DFT results

CsCl-type PbS, pressurized to 6 GPa by PET-MAD-S 1.6 (machine-learned potential) → V/N 22.0 Å³/atom; vs expt.: PbS (Fm-3m) at ambient pressure: volume 25.91 Å³/atom (150 K, diffraction)
monoclinic Y2O3, +3% (010) biaxial strain by DFT (r2SCAN) → V/N 14.3 Å³/atom; vs expt.: unstrained Y2O3 (Ia-3): volume 14.87 Å³/atom (diffraction)